DFT results

crystal, symmetry, system, theory, remark, highest Γ-point phonon frequency [1/cm], observed
cubic zinc sulphide, -, -, BLYP, without LO-TO splitting, 239, "highest zone-centre phonon = 277.5 cm⁻¹ (16 K, Raman scattering)"
theta-aluminum oxide, -, +1.12% [001]/[010] shear strain, DFT-PBE, without LO-TO splitting, 803, "unstrained Al2O3 (corundum, R-3c): highest zone-centre phonon = 751 cm⁻¹ (ceramic, Raman backscattering)"
cesium hexaiodostannate (Cs₂SnI₆), No. 225, -1% [111] uniaxial strain, PET-OMat-S (machine-learned potential), without LO-TO splitting, 149, -
AlSbO4, P3221, -, DFT-PBEsol, without LO-TO splitting, 923, -
CdZnTe₂, No. 156, -, PET-OMat-S (machine-learned potential), without LO-TO splitting, 164, -
CoIn₂TiN₄, No. 187, -, PET-OMat-S (machine-learned potential), without LO-TO splitting, 548, -
PZT 50/50 (Pb₂ZrTiO₆), No. 99, -, DFT-PBE, without LO-TO splitting, 794, -
Ru₂MoSi₆, No. 139, -, MACE-MPA-0 (machine-learned potential), without LO-TO splitting, 389, -
LaAlSi, No. 109, under biaxial strain of +1% in the (001) plane, PET-OMat-S (machine-learned potential), without LO-TO splitting, 409, "unstrained LaAlSi (body-centered tetragonal, LaPtGe-type, I41md): highest zone-centre phonon = 422 cm⁻¹ (single crystal, 300 K, polarized Raman spectroscopy)"
GeSi₇, No. 215, under biaxial strain of -3.6% in the (001) plane, Tersoff (force field), without LO-TO splitting, 555, -
NiSn3P4, I-42m, -, MACE-MPA-0 (machine-learned potential), without LO-TO splitting, 319, -
niobium monoxide (NbO), No. 221, -, DFT-PBEsol, without LO-TO splitting, 508, -